Ta5Nb5Ru2 [P2/m], 1 + 1 superlattice; r²SCAN; DOS near E_F (about ±0.4 eV) 0.715 states/eV per atom
ε1-Cu₃Ge [#59]; SG4 (remark: doubtful: it includes the strain energy of another functional's geometry); formation energy from the elements -0.08 eV atom⁻¹
ordered ZrSi₀.₅Ge₁.₅ [#38]; HISS; DOS near E_F (about ±0.4 eV) 0.531 states/eV per atom
NbTaCSe₂, two-dimensional structure; rev-vdW-DF2 (remark: doubtful); DOS near E_F (about ±0.2 eV) 0.230 states/eV per atom
Au₅Cr [#65]; r²SCAN; volume 17.3 Å^3/atom
Sn₄Pd [#68]; SCAN; formation energy from the elements -0.20 eV atom⁻¹ [lab value: formation enthalpy -135 kJ/mol]
Cu3Ag3In2 [R-3m], 2 + 2 superlattice; LDA; DOS near E_F (about ±0.4 eV) 0.303 states/eV per atom
Cu₄AgCoTa₂ [#11], (2+2) SL; r²SCAN; volume 13.5 Å^3/atom
AuCuBa₄As₂ [#123], (1+1) SL; SevenNet-0 (machine-learned potential); incompressibility 29 GPa
LiCuGeSe3 [P1], 1 + 1 superlattice; PBEsol; ρ 4.759 g cm⁻³; average nearest-neighbor distance 2.387 Å; length of lattice vector a 6.805 Å; b lattice parameter 6.841 Å; c 6.891 Å; average distance between Cu and its 4 nearest neighbours 2.403 Å
ZrTiIr6 [Fm-3m], 1 + 1 superlattice; vdW-DF-C09; DOS near E_F (about ±0.4 eV) 0.751 states/eV per atom
WIrCo2 [Amm2]; MACE-MPA-0 (machine-learned potential); G_H 158.0 GPa; polycrystalline Young's modulus (Hill) 404.5 GPa; Poisson's ratio ν_H in the Hill approximation 0.280; longitudinal wave speed c_L in a polycrystal 5.688 km s⁻¹; polycrystalline transverse sound velocity 3.142 km s⁻¹; elastic Debye temperature θ_D 445.4 K